Calculated properties

B₂NP(112̄0) surface [R3m], film 5.8 angstroms in thickness; revPBE; E_vac − E_CBM: 4.14 eV
GeO₄Sn(010) surface [Cmmm], film 16.4 angstroms in thickness; PBEsol; E_vac − E_CBM: 6.48 eV
HgS₂Zn(112̄0) surface [P3m1], film 3.9 angstroms in thickness; PBEsol; E_vac − E_CBM: 3.86 eV
CGeSiSn(112̄0) surface [P3m1], film 7.4 angstroms in thickness; PBEsol; E_vac − E_CBM: 4.33 eV
Bi2Te3 [R-3m], sheet, 3 layers; PBE+D3(BJ); E_vac − E_CBM: 4.46 eV; vs experiment: Bi2Te3 (R-3m): electron affinity 5.2 eV
MgZnHgTe3 [Imm2], (100) surface, 8.9 Å film; PBEsol; E_vac − E_CBM: 3.92 eV
MoS₄W [Pmmn], 2D sheet, N = 2 layers; r2SCAN+rVV10; E_vac − E_CBM: 4.20 eV
Li3As [Fm-3m], (110) surface, 6.5 Å film; PBE; E_vac − E_CBM: 3.43 eV
Al₃AsNP(010) surface [Imm2], film 7.4 angstroms in thickness; PBEsol; E_vac − E_CBM: 4.07 eV
MoS₂, neutral S-on-Mo antisite in a sheet, in-plane strain εxx = εyy = -2.4%, 36 atoms per cell; PBEsol; E_vac − E_CBM: 5.09 eV
Cd2As2O7, (110) film, about 11 Å thick; PBEsol; E_vac − E_CBM: 5.36 eV
Al₂GaInSb₄(010) surface [Cm], film 11.0 angstroms in thickness; PBE+D3; E_vac − E_CBM: 3.96 eV
CaMg₂Sb₂(101̄1) surface [P3̄m1], film 17.7 angstroms in thickness; PBEsol; E_vac − E_CBM: 4.12 eV
Hg₃S₂Te(112̄0) surface [P3m1], film 4.4 angstroms in thickness; r2SCAN; E_vac − E_CBM: 4.03 eV
GeSiO4 [Cmmm], (100) surface, 9.2 Å film; TPSS; E_vac − E_CBM: 4.94 eV
Al₂AsP(112̄0) surface [P3m1], film 3.9 angstroms in thickness; PBE; E_vac − E_CBM: 3.79 eV
Hg₂MgSeTe₂(100) surface [I4̄m2], film 6.9 angstroms in thickness; HSE06; E_vac − E_CBM: 4.17 eV
Be₂BiI(112̄0) surface [P3m1], film 4.1 angstroms in thickness; PBE (remark: doubtful: the cells may differ in a second way, such as a distortion that only some of them made, so their differences needn't come from the stated change); E_vac − E_CBM: 3.03 eV
B1 BrNa(110) surface, film 10.5 angstroms in thickness; PBEsol; E_vac − E_CBM: 2.29 eV; vs experiment: BrNa (Fm-3m): electron affinity 0.4 eV (experimental parameter quoted from the review by Poole et al.)
GaInO₄Zn(112̄0) surface [R3m], film 5.0 angstroms in thickness; PBEsol; E_vac − E_CBM: 4.68 eV
rutile HfO2 [P42/mnm], (100) surface, 7.3 Å film; PBEsol; E_vac − E_CBM: 3.94 eV; vs experiment: HfO2 (phase not stated): electron affinity 2.5 eV
zinc-blende CdSe(110) surface [F4̄3m], film 13.2 angstroms in thickness; HSE06@PBE; E_vac − E_CBM: 4.44 eV; vs experiment: CdSe (P63mc): electron affinity 4.95 eV (approximate value)
beta-Ga₂O₃(100) surface, film 11.8 angstroms in thickness; LDA; E_vac − E_CBM: 4.94 eV; vs experiment: electron affinity 4 eV (single crystal, (100) face, photoemission spectroscopy)
Mg₃O₄Zn(110) surface [P4/mmm], film 10.6 angstroms in thickness; PBEsol; E_vac − E_CBM: 2.38 eV